formula	symmetry	case	functional	remark	result	experiment
Sc4AlInN6	Cm	-	vdW-DF-cx	-	m_e* 0.40 mₑ	-
Pb4S2SeTe	P2/m	neutral antisite lead on the sulfur sublattice (site 1 of 2), 32-site supercell	PBE	doubtful: the moment doesn't fit the electron count, so bands are partly filled on this k-mesh	net spin magnetic moment per cell 1.84 Bohr magnetons; maximum local spin moment 0.339 Bohr magnetons	-
Zr3CN	R3c	neutral nitrogen vacancy defect, 30-site supercell, all Δμ = 0 relative to the elemental phases	PBE	-	E_form 3.45 eV	-
In3GaTeSe3	P3m1	As substituting for Se (site 1 of 3), 1 in 12	PBE+D3(BJ)	doubtful: the moment doesn't fit the electron count, so bands are partly filled on this k-mesh	calculated ε(lowest unoccupied) − ε(highest occupied) 0.000 eV	-
InGa2P3	I-4m2	-	r2SCAN	-	a-axis lattice constant 3.950 Å; unit cell dimension c 16.91 Å	-
fcc Pd	-	-	PET-MAD-S 1.6 (machine-learned potential)	-	volume per atom 14.9 A^3/atom	volume 14.75 Å³/atom (diffraction)
Sc2YN3	P-3m1	neutral Sc-on-Y antisite, 24-atom cell	PBEsol	-	average outward displacement of the defect's nearest neighbors -0.058 Å; max. displacement of host atoms 0.058 Å	-
TiS	P63/mmc	-	MACE-MPA-0 (machine-learned potential)	-	ΔH_f -1.45 eV/atom	formation enthalpy -271.96 kJ/mol (NiAs type, 298 K)
W4S7Te	P3m1	Br substituting for S (site 2 of 7), 1 in 21	r2SCAN+rVV10	doubtful: it includes the strain energy of another functional's geometry	substitution energy E_sub 2.02 eV	-
InAlPSb	Pmm2	neutral aluminum vacancy defect, 32-site supercell, all Δμ = 0 relative to the elemental phases	PET-OMat-S (machine-learned potential)	-	E_form 2.40 eV	-
(0001) GdH3O3 surface	P63/m	3.6 Å slab	CHGNet 0.3.0 (machine-learned potential)	-	surface energy γ 0.13 J/m²	-
HfZrS4	P-3m1	antimony replacing sulfur (next to 3 Hf), substitution level 1/16	PBE+D3(BJ)	-	substitution energy E_sub 3.18 eV	-